Relaxed structures from a DFT study of interstitial Ru in GeO2 (P42/mnm)

They can include metastable forms and reference structures, such as a clean host or a free molecule. Learned potentials proposed many of the starting structures, and made any amorphous part.

A periodic cell (Ge32O64Ru, charge +3, net moment 1 μB), relaxed in DD-RSH-CAM with forces of up to 0.11 eV/Å left:
97
Lattice="0 8.8233 -5.7402 8.8233 0 -5.7402 -8.8233 0 -5.7402" pbc="T T T"
O 0.552 7.873 -15.779
O -1.457 7.449 -14.334
Ge -0.242 8.78 -14.315
O 0.816 7.988 -12.964
O 0.845 3.532 -12.882
O -0.85 5.275 -12.936
Ge -2.222 6.577 -12.888
Ge 2.178 6.633 -12.904
O -3.558 7.938 -12.913
O 5.266 7.938 -12.906
O -1.364 3.087 -11.468
O 3.05 3.11 -11.483
Ge -0.043 4.466 -11.506
Ge 4.421 4.453 -11.469
O -3.046 5.739 -11.468
O 1.339 5.784 -11.485
O -1.351 7.475 -11.492
O 3.035 7.489 -11.496
O 7.368 7.451 -11.484
Ge 8.582 8.78 -11.503
O 1.41 1.337 -11.353
O -5.82 7.489 -11.354
Ru 2.206 0.002 -10.039
O -0.922 0.885 -10.039
Ge -2.243 2.225 -10.038
Ge 2.133 2.573 -10.04
O -3.55 3.533 -10.039
O 5.261 3.565 -10.039
O 0.781 3.665 -10.039
O -5.191 5.164 -10.039
O -0.858 5.294 -10.039
O 3.536 5.274 -10.039
Ge -6.541 6.255 -10.038
Ge -2.165 6.603 -10.041
Ge 2.193 6.637 -10.038
Ge 6.564 6.569 -10.04
O -3.487 7.945 -10.039
O 0.854 7.973 -10.039
O 5.231 7.957 -10.039
O 1.412 1.339 -8.724
O -5.819 7.491 -8.725
O -3.058 1.354 -8.586
O -5.748 3.043 -8.593
O -1.363 3.089 -8.61
O 3.047 3.11 -8.595
O 7.489 3.082 -8.598
Ge -4.366 4.361 -8.575
Ge -0.043 4.466 -8.572
Ge 4.421 4.453 -8.608
O -7.458 5.718 -8.595
O -3.044 5.74 -8.61
O 5.75 5.747 -8.598
O 1.338 5.783 -8.594
O -1.352 7.473 -8.587
O 3.036 7.491 -8.583
O 3.597 0.842 -7.224
O -0.85 0.888 -7.166
Ge -6.587 2.194 -7.174
Ge 2.236 2.194 -7.161
Ge -2.186 2.251 -7.19
Ge 6.637 2.251 -7.151
O 0.844 3.532 -7.196
O 5.263 3.554 -7.196
O -5.252 5.294 -7.196
Ge -2.222 6.577 -7.187
Ge 2.178 6.634 -7.178
O -5.226 0.841 -7.115
O -3.56 3.554 -7.142
O -0.85 5.275 -7.142
O 3.571 5.295 -7.143
O 0.816 7.987 -7.114
Ge -4.167 0.048 -5.766
O 1.379 1.338 -5.755
O 5.767 1.355 -5.751
Ge 4.457 4.361 -5.763
Ge 0.014 0.001 -5.73
Ge 4.401 0.003 -5.733
O -2.952 1.378 -5.744
O 3.076 3.045 -5.745
O -1.335 3.08 -5.74
Ge -0.007 4.374 -5.733
O -3.074 5.746 -5.74
O 1.367 5.718 -5.744
O -0.818 0.872 -4.299
O 3.562 0.853 -4.299
O -4.959 0.952 -4.299
Ge 2.222 2.191 -4.3
Ge -2.149 2.259 -4.297
O 0.877 3.555 -4.299
O -0.844 5.261 -4.299
Ge 0.014 0.002 -2.868
Ge 4.401 0.003 -2.865
O -2.953 1.377 -2.853
Ge -0.006 4.375 -2.865
Ge -4.168 0.048 -2.832
O 1.38 1.339 -2.842
O -0.85 0.888 -1.432
